First-principles data

CaMg2Bi2 [P-3m1], +0.5% uniaxial deformation along [1-100] / GW (G0W0 from PBEsol) / computed band-gap energy: 1.00 eV
spinel ZnAl2Se4 / DFT-PBEsol / computed band-gap energy: 1.49 eV; vs observed: ZnAl2Se4 (I-4): band gap = 3.52 eV (13 K, optical energy gap)
CrRuO3 [R3c] / DFT-HSE06 (remark: not the ground state) / computed band-gap energy: 2.00 eV
TaNb2C3 [Immm], -1.5% uniaxial deformation along [001] / DFT-PBEsol / computed band-gap energy: 0.00 eV
CuAlTi2O6 [P4/mmm] / DFT-PBE / computed band-gap energy: 0.00 eV
KNaAl2Te4 [I422] / vdW-DF-cx / computed band-gap energy: 1.50 eV
InCrO3 [Pna21], opposite spins on successive (001) layers / DFT-PBE / computed band-gap energy: 0.57 eV
InGaO3 [R3c] / PBE+D3 / computed band-gap energy: 1.39 eV; vs observed: InGaO3 (β-Ga2O3 type, C2/m): band gap = 3.3 eV (approximate)
GaSe, nanosheet, in-plane εxx = εyy = +0.75% / PBEsol+D3 / computed band-gap energy: 2.00 eV
In4Al2N3Sb3 [P3m1] / DFT-HSE06 / computed band-gap energy: 0.00 eV
Cu2GaAlO4 [P-3m1], +1% uniaxial deformation along [11-20] / PBE0 / computed band-gap energy: 3.60 eV; vs observed: unstrained CuAl0.5Ga0.5O2 (alloy, R-3m): band gap = 2.84 eV (optical absorption)
SrSi2 [P6/mmm] / revPBE / computed band-gap energy: 0.00 eV; vs observed: SrSi2 (P4132): band gap = 0.04 eV (infrared optical conductivity)